Calculated properties

According to r²SCAN, NaYbS<sub>2</sub> (R-3m, #166) has an average volume per atom of 21.6 A^3/atom. In the lab, it shows a volume of 22.07 Å³/atom (diffraction).
At the PET-OMat-S (machine-learned potential) level, delafossite copper scandium oxide (R-3m, #166) (at p = 6 GPa) shows an average volume per atom of 12.7 A^3/atom. Measurements on CuScO2 (R-3m) at ambient pressure find a volume of 12.75 Å³/atom (diffraction).